Simulation summary

crystal; symmetry; case; method; remark; highest-frequency Γ mode without LO–TO splitting [cm-1]; measured
Y2CBr2; R-3m, No. 166; applied [11-20]–[0001] shear of +3.6%; LDA; without LO-TO splitting; 515; -
ferroelectric LiTaO3; R3c; -0.8% biaxial strain in the (10-10) plane; r2SCAN; without LO-TO splitting; 924; -
CaZr2Ru2; I4/mmm; -; HSE06; without LO-TO splitting; 240; -
WSe3; Im-3; -2% biaxial strain in the (001) plane; r2SCAN; without LO-TO splitting; 287; -
zirconium nickel copper silicide ZrNiCuSi2; I-4m2, No. 119; uniaxial [100] strain of -1.2%; SevenNet-l3i5 (machine-learned potential); without LO-TO splitting; 496; -
TiPt2Ga intermetallic; P63/mmc, No. 194; -; PBEsol; without LO-TO splitting; 246; -
NiCu2Pt intermetallic; P4/mmm, No. 123; -; LDA; without LO-TO splitting; 261; -
Nb3VSn2 intermetallic; Amm2, No. 38; at the lattice parameters of HfNb3Sn2; PBEsol; without LO-TO splitting; 208; -
WPtRh intermetallic; P4/nmm, No. 129; at the lattice parameters of WPtCu; PBEsol; without LO-TO splitting; 274; -
ordered AlP0.25As0.5Sb0.25; R3m, No. 160; -; PBEsol; without LO-TO splitting; 422; -
chalcopyrite AgInSe2; I-42d, No. 122; under biaxial strain of +1.5% in the (110) plane; LDA; without LO-TO splitting; 209; unstrained AgInSe2 (I-42d): highest zone-centre phonon 219 cm⁻¹ (single crystal, polarised far-infrared reflectivity at room temperature)
Cu2O; Fm-3m; -; LDA; without LO-TO splitting; 142; Cu2O (cuprite, Pn-3m): highest zone-centre phonon 605 cm⁻¹ (single crystal, infrared reflectance with Kramers-Kronig transformation)
CaZrP2O8; C2/m; on the lattice of SrZrP2O8; r2SCAN; without LO-TO splitting; 1190; -
titanium tantalum nitride Ti3TaN2; Imm2, No. 44; -; PET-OMat-S (machine-learned potential); without LO-TO splitting; 621; -
scandium aluminum tungsten oxide ScAlWO6; P-31c, No. 163; -; r²SCAN+D3(BJ); without LO-TO splitting; 835; -
ordered GaSb0.75As0.25; P3m1, No. 156; -; r2SCAN; without LO-TO splitting; 250; -